Simulation summary

At the PBEsol level, cesium selenide in P6_3/mmc shows a bulk elastic modulus of 16 GPa. At the SevenNet-0 (machine-learned potential) level, KBiTe2 in R-3m shows a bulk elastic modulus of 24 GPa. According to PBEsol, ruthenium aluminide in Pm-3m (keeping the CoAl lattice) has a bulk elastic modulus of 419 GPa. At the r²SCAN level, rock-salt niobium nitride shows a bulk elastic modulus of 325 GPa. In the lab, NbN (Fm-3m) shows a bulk modulus of 292 GPa (single crystal, from measured single-crystal elastic constants). At the PBE level, MgLiP in Pnma shows a bulk elastic modulus of 58 GPa. According to PET-MAD-S 1.6 (machine-learned potential), Mg4TiN4 in P-43m has a bulk elastic modulus of 130 GPa. At the revTPSS level, gold shows a bulk elastic modulus of 178 GPa. Experimentally, it has a bulk modulus of 180 GPa (fcc). At the PW91 level, gallium nitride in P6_3/mmc shows a bulk elastic modulus of 217 GPa. Measurements on GaN (hexagonal, P63mc) find a bulk modulus of 188 GPa. At the MACE-MPA-0+D3(BJ) (machine-learned potential) level, ordered Ga0.5Al0.5N in P3m1 shows a bulk elastic modulus of 179 GPa. At the PBEsol level, NbCo2Ru in P4/mmm shows a bulk elastic modulus of 273 GPa. According to PBEsol, Au3Zn in Pm-3m has a bulk elastic modulus of 159 GPa. At the PBE level, KTlI2 in P4/mmm shows a bulk elastic modulus of 14 GPa.